Task: estimate the PET-OMat-S (machine-learned potential) result for lithium zinc thiophosphate (I4̄, #82).
Answer: average volume per atom 22.0 Å3/atom
In experiments on LiZnPS4 (I-4), the volume is 20.96 Å³/atom (diffraction).

Q: What does DFT (PBEsol) give for a neutral V(Si) center (next to 4 Hf and 2 Ta) in HfSi₂Ta (P4/mmm, #123) (32-atom cell, μ_i = μ_i(pure element))?
A: The formation energy E_f is 1.79 eV.

Q: What does DFT (PBE) give for Al₂CoNi(100) surface (I4/mmm, #139) (film thickness 10.1 Å)?
A: The average nearest-neighbour interatomic distance is 2.445 angstrom, the slab thickness between the outermost nuclei is 8.379 angstrom and the smallest interatomic separation is 2.393 angstrom.

Task: estimate the DFT (r2SCAN) result for MgNi₂P(100) surface (Pnma, #62) (film thickness 6.4 Å).
Answer: electronic DOS in a window of about ±0.2 eV centered on the Fermi energy 0.346 states/eV per atom